DFT results

compound & space group & system & functional & result & experiment \\
\hline
Y2C & R-3m & +3% isotropic strain within the (0001) plane & PBE & electronic density of states near the Fermi level (within about 0.2 eV) 1.006 states/eV per atom; mean magnitude of the group velocity on the Fermi surface 1.955 10⁵ m/s; strain energy per atom 22.39 meV/atom; avg. in-plane stress (+ = tension) 4.959 GPa & - \\
Li & Im-3m & - & r2SCAN & electronic density of states near the Fermi level (within about 0.2 eV) 0.437 states/eV per atom; mean magnitude of the group velocity on the Fermi surface 9.311 10⁵ m/s; Drude plasma energy ħω_p averaged over directions 6.954 eV; (ρλ)_avg over directions 9.687 10⁻¹⁶ Ω m² & plasma energy = 6.4 eV (by fitting optical data) \\